RbBTiO4 in F-43m | DD-r2SCANH | computed bandgap energy: 7.3 eV
Nb4AuGaC2 in P-6m2, No. 187 | optB88-vdW | computed bandgap energy: 0.0 eV
LuTeF in R-3m, No. 166 | AM05 | computed bandgap energy: 0.4 eV
Sr2YAgSe4 in P2/m | DFT-r2SCAN | E_f: -1.8 eV per atom
ordered Mg0.5Cd0.5S in P-4m2, No. 115, -1.2% isotropic strain within the (001) plane | PBEsol on HSE06 bands + spin-orbit coupling | 300 K electron mobility averaged over x, y and z: 249.7 cm²/Vs | mean electron mobility in the plane of strain at 300 K: 249.5 cm²/Vs | μ_n (300 K, normal to strain plane): 250.1 cm²/Vs | isotropically averaged hole mobility (T = 300 K): 21.40 cm²/Vs | mean mobility of holes parallel to the strained plane at 300 K: 22.61 cm²/Vs | hole drift mobility perpendicular to the plane of strain (T = 300 K): 18.97 cm²/Vs
chromatite (CaCrO4) | DFT (LDA) | computed minimum direct band gap: 2.219 eV
ordered Cd0.5Hg0.5BeTe2 in P3m1, No. 156 | AM05 | electron effective mass m*: 0.09 m0
Si-III, ε_[111] = -1.2%, uniaxial | DFT-PBEsol (remark: metallic, and in good metals electrons carry most of the heat; the lattice part leaves out scattering by electrons, so may be too high) | lowest zone-center optical phonon frequency (negative if imaginary): 146.9 cm-1 | lattice thermal conductivity at 300 K, averaged over x, y and z: 12.08 W m-1 K-1 | lattice thermal conductivity perpendicular to the c axis at 300 K: 12.50 W m-1 K-1 | lattice thermal conductivity parallel to c (300 K): 11.25 W m-1 K-1 | mean κ_lat of the monoisotopic crystal at T = 300 K: 12.24 W m-1 K-1; vs lab value: unstrained Si (Ia-3): thermal conductivity = 20 W/(m K) (polycrystal, 300 K, measured total)
GaAl2N3 in I-4m2, No. 119, at 3 GPa | DFT-r2SCAN | lowest zone-center optical phonon frequency (negative if imaginary): 218.6 cm-1 | lattice thermal conductivity at 300 K, averaged over x, y and z: 143.0 W m-1 K-1 | lattice thermal conductivity perpendicular to the c axis at 300 K: 170.7 W m-1 K-1 | mean κ_lat of the monoisotopic crystal at T = 300 K: 150.6 W m-1 K-1
Na2AgBr3 in I4/mmm, No. 139 | AM05 | cell volume per atom: 26 A^3/atom
LuRu in Pm-3m, No. 221 | DFT-PBEsol | lattice parameter a: 3.289 Å | crystallographic density D_x: 12.89 g/cm³ | mean nearest-neighbour distance: 2.848 Å | mean Lu–neighbor distance (8 nearest neighbors): 2.848 Å; vs lab value: a = 3.329 Å (diffraction)
Ta2W2Ti in I4mm, No. 107 | EAM (force field) (remark: without LO-TO splitting) | highest phonon wavenumber at q = 0 (without LO–TO splitting): 249 cm-1
Hg2Zn4S5Se in R3m, No. 160, +1% isotropic strain within the (0001) plane | DFT (LDA) | E_strain: 1.623 meV atom⁻¹ | mean in-plane normal stress in the tension-positive convention: 1.220 GPa
FeNi2Te4 in C2/m, +1% biaxial strain in the (001) plane | CHGNet 0.3.0 (machine-learned potential) (remark: without LO-TO splitting) | highest phonon wavenumber at q = 0 (without LO–TO splitting): 205 cm-1
Cr4Ru in I4/m, No. 87 | PBEsol+DMFT | largest screened d-shell local moment in the paramagnetic phase: 0.239 μB | maximum short-time (τ = 0) d-shell moment: 1.973 μB | QP mass enhancement: 1.287
Hg3Mg3ZnSe7 in R3 | DFT-HSE06 | cell volume per atom: 27 A^3/atom